PbSnRh10 (C2/m)
functional: HISS
theoretical band gap: 0.0 eV

ordered Sn0.2Ge0.8 (Imma), (100)-plane biaxial strain: +1.2%
functional: r2SCAN
density of states within about 0.2 eV of the Fermi level: 0.042 states/eV per atom
energy relative to the unstrained cell: 2.966 meV/atom
mean in-plane stress, positive in tension: 1.547 GPa

Al3GaSb2Bi2 (Fmm2), -3% uniaxial strain along [010]
functional: LDA
theoretical band gap: 0.0 eV

CaTl2F4 (I4/mmm)
functional: r2SCAN
density: 6.466 g/cm³
mean distance to the nearest neighbour: 2.323 Å
lattice constant a: 4.421 Å
lattice constant c: 13.79 Å
mean distance from the Ca site to its 6 nearest neighbours: 2.225 Å

Sb2S2Se (R-3m), (0001)-plane biaxial strain: -2.25%
functional: r2SCAN+rVV10
remark: doubtful
energy relative to the unstrained cell: 9.228 meV/atom

wurtz-kesterite ZnAg2SiS4, [001] axis strained uniaxially by -2%
functional: MACE-MPA-0 (machine-learned potential)
volume: 21 Å³ per atom

rhombohedral double perovskite TaBiBa2O6, (10-10)-plane biaxial strain: +2%
functional: HISS
remark: doubtful: the cells may differ in a second way, such as a distortion that only some of them made, so their differences needn't come from the stated change
theoretical band gap: 4.0 eV
measured: TaBiBa2O6 (R-3): band gap = 3.2 eV (film, 40 nm, optical absorption)

anatase titanium dioxide (I41/amd), [001] axis strained uniaxially by +0.8%
functional: GFN1-xTB (tight binding)
volume: 10 Å³ per atom
measured: unstrained TiO2 (I41/amd): volume = 11.36 Å³/atom (diffraction)